Simulation summary

According to PET-OMat-S (machine-learned potential), Mn5CdSe in P4/mmm (-0.8% biaxial strain in the (001) plane) has a mean atomic volume of 16 Å3/atom.

At the PBE level, cubic KNbO3 (-1.6% uniaxial strain along [111]) shows a mean atomic volume of 13 Å3/atom. In experiments on unstrained KNbO3 (P4mm), the volume is 12.98 Å³/atom (diffraction).

According to MEAM (force field), cubic Cu in Fm-3m has an isotropic shear modulus μ (Hill approximation) of 51.52 GPa, a Young's modulus (Voigt–Reuss–Hill average) of 137.9 GPa, a stiffness matrix element C11 of 176.4 GPa, a stiffness matrix element C12 of 125.3 GPa, a stiffness matrix element C44 of 82.08 GPa and a Poisson's ratio (Hill) of 0.339. Measurements on it find a shear modulus of 44 GPa (fcc), a Young's modulus of 124 GPa (bulk), a C11 of 170 GPa (single crystal, 300 K, ultrasonic pulse-echo), a C12 of 121 GPa (single crystal, 300 K), a C44 of 75.4 GPa (single crystal, 298 K, adiabatic) and a Poisson's ratio of 0.34 (polycrystal, 295 K).

At the PBE level, akimotoite (MgSiO3) in R-3 (-1% biaxial strain in the (0001) plane) shows an E_strain of 3.204 meV per atom and a ⟨σ_∥⟩ (tension positive) of -5.418 GPa.